r²SCAN predicts that a (010)-oriented PtNiSi2 surface (Pmn21) (10.8 Å film) has a work function φ of 4.94 eV.

r²SCAN predicts that cubic Rb2S has a cell volume per atom of 39.1 Å3/atom. Measurements on it find a volume of 37.31 Å³/atom (diffraction).

PBE gives a (001)-oriented Ti3CN2 surface (Immm) (18.0 Å film) (remark: doubtful: it includes the strain energy of another functional's geometry) a surface energy σ of 2.61 J/m2.

LDA predicts that a neutral hydrogen vacancy defect (1-fold site) in paraelectric CsH2PO4 (32-atom cell, from the pure elements) has a defect formation energy of 3.68 eV.

PBE predicts that Ni2Ga3 (P-3m1) has a formation energy from the elements of -0.42 eV per atom.

r²SCAN gives aluminum at the germanium position (site 7 of 9) in Ge3C (Cm) (5.56% Al) a theoretical HOMO-LUMO gap of 0.000 eV.

PBE gives germanium at the aluminum position (next to 6 Al, 2 Ta and 4 Ti) in TiTaAl2 (P2/m) (1 in 18) a near-Fermi-level density of states (DOS, window half-width ≈ 0.4 eV) of 0.865 states/eV per atom.

HSE06@PBE gives the (110) surface of rutile GeO2 (P42/mnm) (12.5 Å film) a theoretical min. direct gap of 3.237 eV. In experiments on bulk GeO2 (rutile, P42/mnm), the band gap is 4.68 eV (10 K, optical absorption).

LDA predicts that a neutral gallium vacancy defect in ordered In0.5Ga0.5Te (R-3m) (28-atom cell) has a near-Fermi-level density of states (DOS, window half-width ≈ 0.4 eV) of 0.354 states/eV per atom.

PBE gives Li2Be2GeS (P4mm) a lattice parameter a of 3.717 Å and a c-axis lattice parameter of 6.106 Å.

PBEsol predicts that the (001) surface of CoNi2Si6 (Immm) (22.7 Å film) has a surface energy σ of 1.56 J/m2.

PBE gives the (100) surface of Ag2CuSn (Pmmn) (4.7 Å film) a work function φ of 4.30 eV.

PBE+D3(BJ) gives a two-dimensional crystal of ordered HfSe0.75S1.25 (Cm) (1 layer) a theoretical min. direct gap of 0.712 eV.

rSCAN gives RbLi4La (P6/mmm) (remark: doubtful: it includes the strain energy of another functional's geometry) a formation energy from the elements of 0.20 eV per atom.

LDA predicts that a (11-20)-oriented ordered Si0.5Ge0.25Sn0.25 surface (P3m1) (6.1 Å film, hydrogen-capped) has an EA of 3.19 eV.

PET-OMat-S (machine-learned potential) gives 2H-MoTe2 (P63/mmc) (remark: doubtful: it includes the strain energy of another functional's geometry) a formation energy from the elements of -0.27 eV per atom. Experimentally, MoTe2 (P21/m) has a formation enthalpy of -84 kJ/mol (powder, 298.15 K, quoted from O'Hare and Hope).

r²SCAN+D3(BJ) predicts that MgSn5O6 (Pmm2) has a lattice parameter a of 3.783 Å, a b of 11.40 Å, a c-axis lattice parameter of 4.777 Å, a theoretical density of 5.752 g/cm³, an average nearest-neighbor distance of 2.127 Å and an avg. interlayer spacing of 4.777 Å.

PBE gives gallium at the iron position in BaFe2Al9 (P6/mmm) (1 in 4) a ΔE_sub of 1.70 eV.

PBEsol gives ScAl2N3 (Cmc21) a formation energy from the elements of -1.58 eV per atom.

PBE+D3(BJ) gives a two-dimensional crystal of TiSn2S6 (C2/m) (2 layers) an E_vac − E_VBM of 6.39 eV.

MACE-MPA-0 (machine-learned potential) gives Sr2HgBi2 (Ibam) a formation energy from the elements of -0.66 eV per atom.

PBE predicts that neutral antisite copper on the arsenic sublattice in ordered Cu2Sb0.5As0.5 (P4mm) (24-atom cell) has a near-Fermi-level density of states (DOS, window half-width ≈ 0.4 eV) of 0.329 states/eV per atom.

PET-OMat-S (machine-learned potential) gives TiFeB2 (Pmn21) (remark: not the ground state) a formation energy from the elements of -0.63 eV per atom.

PBEsol gives chlorine at the oxygen position in a sheet of YOI (1 in 8) (remark: doubtful) a net μ_spin per cell of 1 Bohr magnetons.

PBEsol gives a (001)-oriented rock-salt LaAs surface (6.2 Å film) (remark: doubtful: the gap is so narrow that the bands may be crossed or inverted) a theoretical min. direct gap of 0.061 eV.

HSE06@PBE predicts that a (110)-oriented ordered Ge0.5Si0.5C surface (I-42d) (6.4 Å film, hydrogen-capped) has an EA of 1.98 eV.

revPBE gives lead at the titanium position (site 2 of 2) in Ti2NbVO8 (P1) (1 in 6) a net μ_spin per cell of 4 Bohr magnetons and a largest local spin magnetic moment μ_spin of 1.440 Bohr magnetons.

LDA predicts that a (100)-oriented ordered Ga0.5Al0.5P surface (Pmn21) (5.8 Å film) has an E_vac − E_VBM of 5.88 eV.

PBEsol gives the (110) surface of IrMoO5 (Amm2) (4.1 Å film) an average nearest-neighbor distance of 1.819 Å, a vertical distance between the film's topmost and bottommost nuclei of 4.804 Å and a closest atom–atom distance of 1.675 Å.

PBE predicts that the (001) surface of RhGe (Pnma) (9.7 Å film) has a near-Fermi-level density of states (DOS, window half-width ≈ 0.2 eV) of 0.560 states/eV per atom.

PBE predicts that a neutral B vacancy in BaZnBO3F (P-6) (28-atom cell) has a net μ_spin per cell of 1 Bohr magnetons and a largest local spin magnetic moment μ_spin of 0.256 Bohr magnetons.

LDA predicts that CoNi2S4 (I41/amd) has a near-Fermi-level density of states (DOS, window half-width ≈ 0.4 eV) of 0.515 states/eV per atom.